Simulation summary

DFT (PBEsol) run on Rh-Co-Zn compound Rh9Co2Zn (space group P4/mmm) finished: electronic DOS in a window of about ±0.4 eV centered on the Fermi energy = 1.285 states/eV per atom, spin polarization near the Fermi level = -3.28 %, highest spin magnetic moment among all atomic sites = 1.835 μ_B
HSE12s run on Ti2CN (space group P-1) finished: electronic DOS in a window of about ±0.4 eV centered on the Fermi energy = 0.244 states/eV per atom
DFT (PBEsol) run on L12 ZnCu3, substitutional lithium on the copper site, 1 in every 24 substituted finished: energy of substitution = -0.14 eV
hybrid DFT (HSE06) run on Ba-Sr-Cu compound BaSr2Cu (space group R-3m), (11-20)-oriented surface, 4.3 Å thin film finished: WF = 2.50 eV
DFT (PBEsol) run on bismuth yttrium indium oxide (Bi4Y3InO12) (space group P1) finished: me* = 1.54 m_0
DFT (LDA) run on ScNi6P4 (space group P-6m2), neutral C interstitial, 33-atom cell, from the pure elements (remark: doubtful: it includes the strain energy of another functional's geometry) finished: ΔEf = 2.15 eV
SevenNet-l3i5 (machine-learned potential) run on β-MoGe2 (space group I4/mmm) finished: volume per atom = 15.4 Å³ per atom [expt.: MoGe2 (Pnma): volume 15.65 Å³/atom (diffraction)]
hybrid DFT (HSE06) run on ordered Mg0.5Cd0.5S0.75Se0.25 (space group Cmmm), neutral vacant sulfur site (next to 4 Cd and 2 Mg), 32 atoms per supercell, pure elements as reference (remark: doubtful: it includes the strain energy of another functional's geometry) finished: ΔEf = 2.54 eV
DFT (PBEsol) run on Au-Ag-Sn compound Au5Ag6Sn (space group Immm), (001)-oriented surface, 12.3 Å thin film finished: calculated electronic band gap = 0.00 eV
PET-OMAD-S (machine-learned potential) run on Ti-Re-Mo compound Ti5ReMo2 (space group Pmm2) finished: bulk elastic modulus = 142 GPa
DFT (r2SCAN) run on Fe-Ni compound Fe4Ni3 (space group R3m), (11-20)-oriented surface, 4.9 Å thin film finished: mean nearest-neighbour distance = 2.396 angstrom, extent of the slab's atomic coordinates along the surface normal = 3.925 angstrom, closest atom–atom distance = 2.350 angstrom
MACE-MPA-0 (machine-learned potential) run on anosovite-type Ta3N5 finished: volume per atom = 12.9 Å³ per atom [expt.: volume 12.82 Å³/atom (diffraction)]
r2SCAN+rVV10 run on sodium aluminum nitride (NaAl11N12) (space group R3), far configuration (remark: doubtful: the cell, or its vacuum, may be too small for this result) finished: M_tot per cell = 2 μ_B
MS-B86bl run on Mg-In compound Mg7In (space group C2/m) finished: electronic DOS in a window of about ±0.4 eV centered on the Fermi energy = 0.409 states/eV per atom
optB88-vdW+SOC run on V-Cr-Ru compound VCrRu2 (space group P4/mmm) finished: electronic DOS in a window of about ±0.4 eV centered on the Fermi energy = 1.262 states/eV per atom, highest spin magnetic moment among all atomic sites = 2.142 μ_B, maximum absolute local orbital moment = 0.014 μ_B
rev-vdW-DF2 run on Zr-Ru compound Zr5Ru (space group C2/m), substitutional titanium on the zirconium site (13-fold site), 1 in every 30 substituted finished: electronic DOS in a window of about ±0.4 eV centered on the Fermi energy = 1.169 states/eV per atom